We ran M06-SX on Cr incorporated on the Fe sublattice in monoclinic Br2FeH4O2 (C2/m, #12) (1 in 5) (remark: doubtful) and found that its calculated max. energy gap near EF is 3.891 eV. When rhombohedral HgS2SeZn2(11-20) (R3m, #160) (9.8 Å film) is calculated with r2SCAN+D3(BJ), the calculated E_gap is 1.59 eV. We ran PBEsol on tetragonal Ag3PtZn4 (P4/mmm, #123) and found that its bulk elastic modulus is 129 GPa. When Hf incorporated on the Ca sublattice in α-calcium fluoride (1 in 8) is calculated with vdW-DF2 (remark: doubtful: it includes the strain energy of another functional's geometry), the substitution energy is 5.55 eV. When the (001) surface of SbVO4 (P21/c) (10.3 Å film) is calculated with HSE06 (remark: not the ground state), the magnetic moment per atom is 0.17 μB per atom. When a film, in (110) orientation, of In4MgSr5 (about 9 Å thick, with Ga for the outermost In) is calculated with HSE06, the work function is 3.06 eV. When tetragonal Ge3Ir12Sn (P-42m, #111) is calculated with PET-OMat-S (machine-learned potential), the formation energy from the elements is -0.04 eV per atom. We ran r2SCAN on Mg3RhPd2Ga3 (P-62m) and found that its unit-cell parameter a is 7.300 Å and its lattice parameter c is 3.124 Å. We ran r2SCAN on a neutral Cu interstitial in AuCu5Sn4 (P1) (30-atom cell) and found that its greatest distance moved by any host atom is 1.908 Å. We ran HSE06 on monoclinic Ag3In2Sn2(001) (C2/m, #12) (9.6 Å film) and found that its calculated E_gap is 0.00 eV. When rhombohedral IrRbTe2 (R-3m, #166) is calculated with PBEsol (remark: without LO-TO splitting), the highest-frequency Γ mode without LO–TO splitting is 180 1/cm. When Li incorporated on the In sublattice (site 1 of 2) in indium antimonide-IV (Cmcm, #63) (1 in 12) is calculated with PBEsol, the DOS near EF (about ±0.4 eV) is 0.383 states/eV per atom. When S incorporated on the Cl sublattice in hexagonal CdCl3Fr (P6_3/mmc, #194) (1 in 18) is calculated with PBEsol, the substitution energy is 2.87 eV. We ran PBEsol on tetragonal RhSi2Ti2 (P4/mbm, #127) and found that its bulk elastic modulus is 183 GPa. We ran TM on tetragonal Au2Mg2Y(100) (I4/mmm, #139) (4.0 Å film) (remark: doubtful: it includes the strain energy of another functional's geometry) and found that its surface energy per unit area is 1.21 J m⁻². When Mn incorporated on the Cd sublattice (next to 3 S and 1 Te) in monoclinic Cd3S2Te (Cm, #8) (1 in 15) is calculated with AM05, the net magnetic moment of the simulation cell (spin only) is 5 μ_B and the highest spin magnetic moment among all atomic sites is 4.379 μ_B. When a neutral vacant Ga site (site 1 of 8) in triclinic As3Ga8P5 (P1, #1) (32-atom cell, from the pure elements) is calculated with PET-OMat-S (machine-learned potential), the E_f is 4.00 eV. When hexagonal CrCu3Pd3(0001) (P6_3/m, #176) (11.0 Å film) is calculated with PBEsol (remark: not the ground state), the work function is 4.98 eV. We ran r2SCAN+rVV10 on a neutral S antisite on the Se site in orthorhombic Mo3S6Se2W (Imm2, #44) (24-atom cell) and found that its mean outward relaxation of the nearest neighbours around the defect is -0.023 Å and its greatest distance moved by any host atom is 0.024 Å. We ran r2SCAN+D3(BJ)-ATM on a neutral vacant Ti site (site 1 of 4) in monoclinic CN6Ti7 (C2/m, #12) (42-atom cell) and found that its DOS near EF (about ±0.4 eV) is 0.338 states/eV per atom. When Rh2S3 (Pbcn) is calculated with PBEsol, the atomic volume is 15.3 Å³ per atom. As measured, Rh2S3 (Pbcn) has a volume of 15.54 Å³/atom (diffraction). We ran HSE06 on monoclinic O3SiV(001) (C2/c, #15) (7.4 Å film) (remark: not the ground state) and found that its magnetic moment per atom is 0.47 μB per atom. We ran PET-MAD-S 1.6 (machine-learned potential) on In incorporated on the Sn sublattice in tetragonal Ge4Sn (I4_1/a, #88) (1 in 6) and found that its substitution energy is -0.07 eV. We ran r2SCAN on hexagonal GaMg2Ru(10-10) (P6_3/mmc, #194) (3.7 Å film) and found that its mean NN distance is 2.474 Å, its distance between the top and bottom atomic planes of the slab is 2.839 Å and its smallest interatomic separation is 2.333 Å. When tetragonal Ni2PtRh (I-4m2, #119) is calculated with r2SCAN, the DOS near EF (about ±0.2 eV) is 0.926 states/eV per atom, the mean magnitude of the group velocity on the Fermi surface is 3.036 10⁵ m/s, the spin polarization near the Fermi level is -59.29 % and the highest spin magnetic moment among all atomic sites is 0.936 μ_B. We ran PET-MAD-S 1.6 (machine-learned potential) on a neutral Al vacancy in Rh7Al (Fm-3m) (32-atom cell, Al-rich) and found that its E_f is 3.82 eV. When hexagonal SrZn2(10-10) (P6_3/mmc, #194) (10.0 Å film) is calculated with HSE12s, the work function is 2.46 eV. We ran HSE06 on MgSc3Au2 (P4/mmm) and found that its DOS near EF (about ±0.4 eV) is 0.571 states/eV per atom. We ran r2SCAN on a neutral vacant Cr site (next to 9 Cr and 5 V) in tetragonal Cr5V3 (P4/mmm, #123) (32-atom cell, Cr-rich) and found that its E_f is 3.32 eV. When In4Al2N5As (Cm) is calculated with LDA, the DOS near EF (about ±0.4 eV) is 0.076 states/eV per atom. We ran LDA on rhombohedral Ag3Al2Cu2(11-20) (R3m, #160) (5.6 Å film) and found that its work function is 4.36 eV. We ran r2SCAN+D3(BJ) on AgCdHgAlS4 (Ama2) and found that its calculated E_gap is 1.15 eV.